First-principles data

## Cu2MgSiSeS3 (Cm)
r2SCAN results
mean atomic volume: 19.3 Å³/atom

## Cd2Zn2Te3Se (C2)
r2SCANh results
mean atomic volume: 30.0 Å³/atom

## B20 CrSi
PBEsol results
mean atomic volume: 11.8 Å³/atom
experimental value: volume = 12.33 Å³/atom (diffraction)

## hafnium vanadium oxide Hf7VO16 (Fm-3m)
r2SCAN results
mean atomic volume: 10.6 Å³/atom